DFT results

Rb2TlNO4 (Imm2) by r²SCAN (remark: without LO-TO splitting) -> highest-frequency Γ mode without LO–TO splitting 901 cm-1
Sc2InGaO6 (P-3m1) by QSGW -> calculated band gap 4.95 eV
ordered In0.6Al0.4Sb0.4As0.6 (R3m) by r²SCAN -> mean atomic volume 28.8 Å³ per atom
ordered SbSI0.75Cl0.25 (Cm) by r²SCAN+D3(BJ) (remark: doubtful) -> hole effective mass (harmonic mean over directions) 3.333 m0
Zn5Tl2S8 (I-4m2), on the lattice of Zn5In2S8 by HISS -> calculated band gap 2.18 eV
In2Ga2BAs5 (I-4m2), +3% uniaxial strain along [110] by r²SCAN (remark: doubtful: the gap is so narrow that the bands may be crossed or inverted) -> calculated E_g (direct) 0.017 eV
SrGaB2O6 (R-3), +1% biaxial strain in the (0001) plane, other dimensions held by r²SCAN (remark: without LO-TO splitting) -> highest-frequency Γ mode without LO–TO splitting 1218 cm-1
HfVO4 (I41md) by HSE06 -> mean atomic volume 11.2 Å³ per atom
Pb3WO6 (C2/m) by MACE-MPA-0 (machine-learned potential) -> mean atomic volume 16.4 Å³ per atom
white tin (elemental tin), +1.2% biaxial strain in the (100) plane by r²SCAN -> resistivity ρ at 300 K 12.4 micro-ohm cm [experiment: unstrained Sn (body-centered tetragonal, I41/amd): resistivity = 11 μΩ cm (293 K)]
ordered MgTe0.5S0.5 (P-4m2) by r²SCAN -> mean atomic volume 27.7 Å³ per atom
Au3In (Pm-3m) by HSE06 (remark: without LO-TO splitting) -> highest-frequency Γ mode without LO–TO splitting 132 cm-1
Ga2AsBi (R3m), on the lattice of Ga2AsSb by r²SCAN -> density of states within about 0.2 eV of the Fermi energy 0.055 states/eV per atom
elemental fluorine (R-3m) by HSE06+D3 (remark: doubtful: two programs disagree under rVV10) -> calculated E_g (direct) 6.071 eV
orthorhombic diantimony triselenide by rVV10 -> mean atomic volume 28.9 Å³ per atom [experiment: volume = 27.09 Å³/atom (diffraction)]
In5AlP4Sb2 (P3m1), +1.5% uniaxial strain along [1-100] by SevenNet-l3i5 (machine-learned potential) -> mean atomic volume 28.7 Å³ per atom
TiMo2 (Cmcm) by EAM (force field) -> softest optical mode frequency at q = 0 (negative if unstable) 126.0 cm-1
GaAlNP (Pmn21) by vdW-DF-C09 (remark: doubtful: it includes the strain energy of another functional's geometry) -> E_f -0.55 eV/atom
ScZrSn (I4mm) by OFR2 (remark: doubtful: it relaxed to a cell whose proportions differ from the given one's by over 8%) -> density of states within about 0.2 eV of the Fermi energy 1.330 states/eV per atom, Fermi velocity averaged over the Fermi surface 2.499 10⁵ m/s
KRb2CuO2 (I4/mmm) by HSE06 (remark: doubtful) -> hole effective mass (harmonic mean over directions) 2.463 m0
half-Heusler TiCoAs (F-43m) by optB88-vdW -> E_f -0.82 eV/atom
As3GaN4 (P-4m2) by rev-vdW-DF2 (remark: doubtful) -> density of states within about 0.2 eV of the Fermi energy 0.315 states/eV per atom
LiAgCdSiSe3Te (P1) by evGW0@PBEsol -> calculated E_g (direct) 2.003 eV
CuMnAs (P4/nmm), -3% biaxial strain in the (001) plane by WC (remark: not the ground state) -> calculated band gap 0.00 eV